## WMo2N3 [No. 194]
SevenNet-0 (machine-learned potential) results
compression modulus: 368 GPa

## orthorhombic calcium dichloride [No. 58]
SevenNet-0 (machine-learned potential) results
remark: without LO-TO splitting
maximum zone-center phonon frequency (no LO-TO splitting): 236 cm⁻¹

## La2O2Se [P-3m1]
vdW-DF-cx results
theoretical E_gap: 2.39 eV

## Sc2In2AlN5 [No. 44], under +2.25% shear between [100] and [010]
PBE results
nearest-neighbor distance averaged over all atoms: 2.202 angstrom
shortest In–neighbor distance in the first coordination shell: 2.263 angstrom
largest In–ligand distance in the first coordination shell: 2.370 angstrom

## TlCuMnN2 [No. 115]
PET-OMat-S (machine-learned potential) results
enthalpy of formation: 0.26 eV/atom

## Na2CoNiO4 [No. 164], ε_biax = -0.8% in the (0001) plane
CHGNet 0.3.0 (machine-learned potential) results
E_strained − E_unstrained: 0.884 meV per atom
average of the two in-plane principal stresses (tension taken as positive): -1.595 GPa

## La5YO9 [No. 156]
r2SCAN+rVV10 results
theoretical min. direct gap: 4.236 eV

## B2 MgAg
LDA results
enthalpy of formation: -0.28 eV/atom
lab value: formation enthalpy -9.2 kcal/mol (298 K)

## In2Al3As4Sb [No. 160], +1.6% [11-20] uniaxial strain, lateral dimensions fixed
PBEsol results
nearest-neighbor distance averaged over all atoms: 2.516 angstrom
shortest Al–neighbor distance in the first coordination shell: 2.456 angstrom
largest Al–ligand distance in the first coordination shell: 2.632 angstrom

## PbMnI4 [No. 166], +1% biaxial strain parallel to (0001), zero out-of-plane strain
PBE+D3(BJ) results
theoretical E_gap: 1.40 eV

## TaMoO4 [No. 65]
PBE results
average DOS within approximately ±0.2 eV of the Fermi level: 0.550 states/eV per atom

## Sn2Sb2Se5 [No. 8], ε_biax = +0.8% in the (001) plane
PET-OMat-S (machine-learned potential) results
mean atomic volume: 29.7 Å³ per atom

## MoTiS4 [No. 164]
PBE+D3(BJ) results
average DOS within approximately ±0.4 eV of the Fermi level: 0.200 states/eV per atom

## AgCoO2 (silver cobaltite) [No. 166]
MACE-MPA-0+D3(BJ) (machine-learned potential) results
mean atomic volume: 10.7 Å³ per atom

## Ta6Cr7 [R-3m], on the lattice of W6Cr7
LDA results
average DOS within approximately ±0.4 eV of the Fermi level: 0.879 states/eV per atom

## Cs2SiF6 (cesium silicofluoride) [No. 225]
r2SCAN results
total (electronic + ionic) dielectric constant: 4.9

## B2 TiRu [Pm-3m], at 4.5 GPa
PBEsol results
cell parameter a: 3.026 angstrom
mass density: 8.928 g cm⁻³
nearest-neighbor distance averaged over all atoms: 2.620 angstrom
shortest Ru–neighbor distance in the first coordination shell: 2.620 angstrom
largest Ru–ligand distance in the first coordination shell: 2.620 angstrom
ΔV/V_0: -1.839 %
lab value: TiRu (B2, Pm-3m) at ambient pressure: a = 3.067 Å

## L10 NiFe, under +3.6% shear between [110] and [001]
PBEsol results
remark: without LO-TO splitting
maximum zone-center phonon frequency (no LO-TO splitting): 306 cm⁻¹

## AuInCl4 [No. 12]
PBE+D3(BJ) results
cell parameter a: 11.69 angstrom
unit-cell edge length b: 3.799 angstrom
c: 7.031 angstrom
mass density: 4.887 g cm⁻³
nearest-neighbor distance averaged over all atoms: 2.564 angstrom
conventional unit cell angle β: 99.22 degrees

## YScTaNbO8 [P2]
MACE-MPA-0 (machine-learned potential) results
mean atomic volume: 12.6 Å³ per atom

## In4P2AsSb [No. 5]
r2SCAN results
mass density: 5.208 g cm⁻³
nearest-neighbor distance averaged over all atoms: 2.616 angstrom
cell parameter a: 8.653 angstrom
unit-cell edge length b: 24.46 angstrom
c: 6.118 angstrom
conventional unit cell angle β: 135.0 degrees

## In5Ga3S8 [No. 156]
MACE-MPA-0+D3(BJ) (machine-learned potential) results
enthalpy of formation: -0.63 eV/atom

## Mg2Si (dimagnesium silicide) [No. 225]
LDA results
mean atomic volume: 20.4 Å³ per atom
lab value: volume 21.22 Å³/atom (diffraction)

## LaScTa2O8 [No. 8]
PBE results
cell parameter a: 15.25 angstrom
unit-cell edge length b: 3.923 angstrom
c: 5.594 angstrom
mass density: 6.707 g cm⁻³
nearest-neighbor distance averaged over all atoms: 1.991 angstrom
conventional unit cell angle β: 94.64 degrees